First-principles data

Calculations on triclinic lithium scandium zirconium oxide (LiScZr₁₅O₃₁) in P1, No. 1 with r2SCAN meta-GGA yield a crystallographic density Dx of 5.61 g cm⁻³, a formation energy ΔEcp relative to the most competing phases of 41 meV/atom and a cohesive energy of 7.35 eV per atom.

Calculations on cubic lanthanum cadmium telluride (La₂CdTe₄) in Fd-3m, No. 227 with r2SCAN+rVV10 yield a net magnetization of 0.00 μB/atom.

With r2SCAN meta-GGA, we obtain for Na25ZrNb7O32 in P1 a calculated bandgap energy of 4.13 eV.

With DFT (PBEsol), we obtain for a (10-12) slab of hexagonal platinum rhenium nitride (PtReN₂) in P6₃/mmc, No. 194 an E_vac − EF of 5.22 eV.

Calculations on rhombohedral CsNi₂SiO₃(AsO₄) in R-3, No. 148 with r2SCAN+U+rVV10 yield a maximum local magnetic moment of 1.72 μ_B, a saturation magnetic polarisation Js of 0.00 T and an energy by which FM order is favored over the best competing order of -2 meV per magnetic atom.

Calculations on MnCo4Al5 in R-3m with r2SCAN meta-GGA yield a bulk elastic modulus of 155 GPa.

Calculations on Zn on Cu's site in Cs2CuVSe4 in Fddd with r2SCAN+rVV10, against HSE06's band edges yield a defect donor level below the conduction band edge of 1.14 eV, an acceptor level position above Ev of 1.58 eV and a deepest defect level measured from the nearest band edge of 0.83 eV.

With r2SCAN meta-GGA, we obtain for hexagonal ScFe₄Zn intermetallic in P6₃mc, No. 186 a bulk elastic modulus of 125 GPa.

With r2SCAN+rVV10, we obtain for a (1 1 0) slab of orthorhombic lanthanum aluminum oxide (La₃AlO₆) in Cmc2₁, No. 36 a semilocal ionization energy of 5.03 eV and an E_vac − E_CBM (semilocal DFT) of 0.34 eV.

Calculations on hexagonal Tl₂O (thallium(I) oxide) in P6₃/mmc, No. 194 with r2SCAN+rVV10 yield a formation energy of -0.65 eV per atom. As measured, Tl2O (R-3m) has a formation enthalpy of -41.9 kcal/mol (298 K).

Calculations on a (1 0 1) slab of orthorhombic lanthanum nickel phosphide (La₂NiP) in Cmcm, No. 63 (ISPIN = 1) with DFT-LDA yield an E_vac − EF of 3.23 eV.

With r2SCAN meta-GGA, we obtain for hexagonal BaGeSi₃O₉ in P-6c2, No. 188 a formation energy of -2.87 eV per atom.

With r2SCAN meta-GGA, we obtain for monoclinic Pb₂O₃ (lead sesquioxide) in P2₁/c, No. 14 a net magnetization of 0.00 μB/atom.

Calculations on rhombohedral indium monoselenide with HSE06 with spin-orbit coupling yield a calculated bandgap energy of 1.21 eV. Experimentally, it has a band gap of 1.32 eV (rhombohedral, indirect).

Calculations on trigonal Li₂Ti₂Ge₂O₉ in P-3c1, No. 165 (face: (0 0 1)) with r2SCAN meta-GGA yield a ⟨γ⟩_Wulff of 0.64 J/m2, an area fraction of the dominant facet family in the Wulff shape of 50 %, a degree of flatness of the equilibrium particle shape of 2.64, an elongation of the equilibrium crystal shape of 1, a degree of sphericity of the equilibrium crystal habit of 0.76 and a formation energy of a 5 nm nanoparticle of -2.410 eV per atom.

Calculations on W2Ru5GeB2 in P4/mbm with r2SCAN meta-GGA yield a net magnetization of 0.00 μB/atom.

With r2SCAN meta-GGA, we obtain for cubic BaNb₂O₆ (barium metaniobate) in Fd-3m, No. 227 an average volume per atom of 15.3 Å³/atom. Experiment gives BaNb2O6 (P21/c) a volume of 13.86 Å³/atom (diffraction).

Calculations on rhombohedral Cs₂NaYH₃F₃ in R-3m, No. 166 with r2SCAN meta-GGA yield a net magnetization of 0.00 μB/atom.

With HSE06 hybrid DFT, we obtain for tetragonal strontium lanthanum zinc oxide (SrLa₂ZnO₅) in I4/mcm, No. 140 a calculated smallest direct gap of 5.01 eV.

Calculations on the (221) surface of SmNi4Si in Cmmm (no spin) with r2SCAN meta-GGA yield an E_vac − EF of 3.82 eV.

With r2SCAN meta-GGA, we obtain for orthorhombic strontium cobalt germanide (SrCoGe₂) in Cmcm, No. 63 a maximum local magnetic moment of 0.73 μ_B, a saturation magnetic polarisation Js of 0.00 T, an absolute DOS spin polarization at EF of 0.00 % and an energy by which FM order is favored over the best competing order of -8 meV per magnetic atom.

With r2SCAN+DMFT at 600 K with a fixed double counting, paramagnetic, we obtain for FeNi8Ga3 in P4/mmm (double counting: fixed, kelvin: 600) a charge gap of the paramagnetic DMFT solution of 0.0 eV, a maximum persistent local moment μ_loc (one Cartesian component, paramagnetic DMFT) of 2.14 μ_B and a highest DMFT-calculated instantaneous local moment along the quantization axis of 2.50 μ_B.

With HSE06 hybrid DFT, we obtain for LiNbO3-type lithium tantalate a calculated bandgap energy of 5.41 eV. Experimentally, LiTaO3 (R3c) has a band gap of 4.8 eV (powder, UV-vis diffuse reflectance).

Calculations on monoclinic Li₄Ba₂CaSi₂N₆ in C2/m, No. 12 with an estimate of Ce³⁺'s light (r2SCAN+U ΔSCF and a learned potential's force constants, scaled to measurement) yield an est. Ce(III) 5d-to-4f transition energy in emission of 1.93 eV.

Calculations on CsTa8Ru4S2 in Cmcm with r2SCAN+rVV10 yield an average volume per atom of 20.2 Å³/atom.

Calculations on a (2 1 0) slab of tetragonal yttrium scandium cadmium nitride (YSc₂CdN) in P4/mmm, No. 123 with r2SCAN meta-GGA yield an E_vac − EF of 2.98 eV.

Calculations on rhombohedral bismuth copper oxide (BiCuO₃) in R3c, No. 161 with r2SCAN meta-GGA yield a formation energy of -0.92 eV per atom.

Calculations on a (1 0 1) slab of tetragonal Ir₅Sn₇ intermetallic in I4mm, No. 107 with r2SCAN meta-GGA yield a surface energy per unit area of 1.25 J/m2.

With r2SCAN+rVV10, we obtain for CsLi2TlSiO4 in Ima2 a shear modulus of elasticity of 28 GPa and an elastic modulus (E) of 73 GPa.

With optB86b-vdW, we obtain for orthorhombic BiGa₃O₆F₂ in Cmmm, No. 65 an average volume per atom of 11.3 Å³/atom.

With r2SCAN meta-GGA, we obtain for monoclinic RbBa₄CuTa₂Nb₄O₂₀ in Pm, No. 6 a net magnetization of 0.00 μB/atom.

Calculations on orthorhombic hafnium cobalt silicide (Hf₃CoSi₃) in Cmcm, No. 63 with r2SCAN meta-GGA yield a shear modulus of elasticity of 121 GPa and an elastic modulus (E) of 296 GPa.